First-principles data

Crystal & Space group & System & Theory & Result & expt. \\
\hline
CaMg$_4$Ge$_3$ & P4/mmm, #123 & - & r²SCAN & incompressibility 56 GPa & - \\
Rb$_2$NaInF$_6$ & I4/m, #87 & - & HSE & calculated minimum direct energy gap 7.756 eV & - \\
tetragonal PbTiO3 & P4mm & +3% biaxial strain in the (100) plane & r²SCAN & average volume per atom 13.7 Å3/atom & unstrained PbTiO3 (P4mm): volume = 12.66 Å³/atom (90 K, diffraction) \\
Sc$_4$As$_3$S & Cmmm, #65 & +2% (001) biaxial strain & HISS & density of electronic states g(E) within roughly 0.2 eV on either side of the Fermi level 0.203 states/eV per atom; total energy per atom referenced to zero strain 9.987 meV per atom; average in-plane stress (tensile positive) 3.937 GPa & - \\
Co$_2$SbAsTe$_2$ & P2$_1$, #4 & - & r²SCAN & formation energy -0.16 eV per atom & - \\
WRuAl$_2$ & P4/mmm, #123 & - & HSE & density of electronic states g(E) within roughly 0.2 eV on either side of the Fermi level 0.548 states/eV per atom; avg. Fermi velocity v$_F$ 5.882 10⁵ m/s & - \\
CaAc2O4 & I4/mmm & - & DFT-LDA & average volume per atom 16.2 Å3/atom & - \\
BaCu$_3$Si & R3m, #160 & - & r2SCAN+SOC & density of electronic states g(E) within roughly 0.2 eV on either side of the Fermi level 0.286 states/eV per atom & - \\
RbMgAsBr$_6$ & P312, #149 & - & GGA-PBEsol & shear modulus (VRH average) 6.19 GPa; modulus of elasticity (Hill average) 16.25 GPa; C$_{11}$ 30.31 GPa; C$_{12}$ 13.18 GPa; C$_{13}$ 10.00 GPa; C$_{33}$ 14.30 GPa & - \\
ordered PdAl$_{0.75}$Ga$_{0.25}$ & Im$\bar{3}$m, #229 & - & GGA-PBEsol & incompressibility 170 GPa & - \\
PbHg$_4$Te$_5$ & Imm2, #44 & - & MACE-MPA-0 (machine-learned potential) & lowest optical-branch frequency at the BZ center (negative for an imaginary mode) 18.54 cm-1 & - \\
Sc$_3$CoAl$_3$Ge$_2$ & P$\bar{6}$2m, #189 & +1% (10$\bar{1}$0) biaxial strain & r2SCAN+rVV10 & calculated bandgap 0.00 eV & - \\